Computed values

compound; symmetry; system; theory; remark; electron affinity (EA) [eV]; measured
alpha-PbO2-type titanium dioxide; -; (001) surface, d_slab = 9.8 Å; PBEsol+U; -; 4.14; TiO2 (phase not stated): electron affinity = 3.9 eV
orthorhombic TlYBr4; Cmmm, no. 65; (010) surface, d_slab = 5.2 Å; HSE06@PBE; -; 2.66; -
PbSnSe2; R-3m; (11-20) surface, 8.5 Å film; DFT (PBE); -; 3.68; -
monoclinic Al2GeSiO7; Cm, no. 8; (010) surface, d_slab = 7.8 Å; DFT (PBEsol); -; 4.54; -
trigonal lutetium fluoride; P-3m1, no. 164; (10-10) surface, d_slab = 9.9 Å; DFT (PBEsol); -; 2.12; -
orthorhombic Ga2InP3; Cmc21, no. 36; (110) surface, d_slab = 11.6 Å; r2SCAN meta-GGA; -; 3.76; -
monoclinic Ge5STe4; Cm, no. 8; (010) surface, d_slab = 8.3 Å; HSE06@PBE; -; 3.81; -
monoclinic Ga4InAs3Sb2; Cm, no. 8; (010) surface, d_slab = 4.2 Å; DFT (PBEsol); -; 3.79; -
rhombohedral indium monoselenide; R3m, no. 160; atomically thin sheet, 1-layer-thick film; DFT-LDA; -; 4.53; InSe (layered, R3m): electron affinity = 4.45 eV (few layers)
tetragonal ZnMg3O4; P4/mmm, no. 123; (110) surface, d_slab = 4.2 Å; DFT (PBEsol); -; 2.56; -
orthorhombic GeSi3; Pmn21, no. 31; (110) surface, H-passivated thin film, t = 10.4 Å; DFT (PBEsol); -; 3.65; -
PbSn4Ge3Se8; -; atomically thin sheet; DFT-LDA; doubtful; 3.66; -
rhombohedral B2AsSb; R3m, no. 160; (11-20) surface, d_slab = 3.5 Å; PBE+D4; -; 3.94; -
rhombohedral AlGaNP; R3m, no. 160; (11-20) surface, d_slab = 8.7 Å; r2SCAN meta-GGA; -; 4.42; -
rutile SnO2; P42/mnm; (001) surface, 9.7 Å film; r2SCAN+D3(BJ); -; 5.57; SnO2 (P42/mnm): electron affinity = 4.8 eV
WSSe; -; atomically thin sheet; DFT (PBE); doubtful; 3.81; -